Within PBEsol, rhombohedral scandium aluminum nitride ScAlN2 [R-3m] is found to have a lattice parameter a of 3.032 Å, a c-axis lattice parameter of 14.68 Å, a ρ_calc of 4.261 g/cc, an average nearest-neighbor distance of 2.111 Å, a minimum first-shell coordination distance d_min of Sc of 2.189 Å and a maximum first-shell Sc–neighbour separation r_max of 2.189 Å.
Within PBEsol, tetragonal intermetallic TaNi2 [I4/mmm] (+2% uniaxial strain along [110]) is found to have a lattice parameter a of 3.162 Å, a c-axis lattice parameter of 7.751 Å, a ρ_calc of 12.79 g/cc, an average nearest-neighbor distance of 2.558 Å, a minimum first-shell coordination distance d_min of Ta of 2.558 Å and a maximum first-shell Ta–neighbour separation r_max of 2.603 Å. Experimentally, unstrained TaNi2 (I4/mmm) has a = 3.154, c = 7.905 Å (diffraction).
rock-salt HfN [Fm-3m] was studied in PBEsol, where its lattice parameter a equals 4.502 Å, its ρ_calc equals 14.02 g/cc, its average nearest-neighbor distance equals 2.251 Å and its Hf–neighbour distance averaged over the 6 closest atoms equals 2.251 Å. Experiment gives it a = 4.5 Å (NaCl type) and a density of 13.8 g/cm³.
Within r2SCAN, beta-cristobalite silicon dioxide [I-42d] is found to have a lattice parameter a of 4.963 Å, a c-axis lattice parameter of 7.325 Å, a ρ_calc of 2.212 g/cc, an average nearest-neighbor distance of 1.613 Å, a minimum first-shell coordination distance d_min of O of 1.613 Å and a maximum first-shell O–neighbour separation r_max of 1.613 Å. In experiments on SiO2 (I-42d), a = 5.07, c = 7.17 Å (β-cristobalite). In experiments on SiO2 (tridymite, orthorhombic), the density is 2.27 g/cm³.